Simulation summary

PBE run on O₄TiV(100) slab in #65, slab thickness = 6.4 Å finished: largest spin moment on one atom = 0.949 μB
EAM (force field) run on CoFe in #187 finished: volume = 11.3 Å³/atom [experimental value: CoFe (Pm-3m): volume = 11.66 Å³/atom (diffraction)]
PBE run on Fe₂In₃S₈Sc in #166 finished: magnetic moment = 0.57 μB/atom
r2SCAN run on trigonal trimagnesium dibismuthide finished: volume = 28.0 Å³/atom
PBE run on Nb2AsP in Imm2, (010) surface, 3.4 Å film (remark: doubtful: the gap is so narrow that the bands may be crossed or inverted) finished: calculated smallest direct gap = 0.073 eV
PBE run on SnGeS4, neutral Ge vacancy in a sheet, 24-atom cell finished: electron affinity = 5.49 eV
PBE run on ordered Ga₀.₄Al₀.₆As(112̄0) slab in #160, slab thickness = 4.1 Å finished: surface energy = 0.51 J/m2
r2SCAN run on AsGa₂N in #8, neutral vacancy on the arsenic sublattice (site 1 of 4), 32-atom supercell (remark: doubtful) finished: density of states within about 0.4 eV of the Fermi level = 0.108 states/eV per atom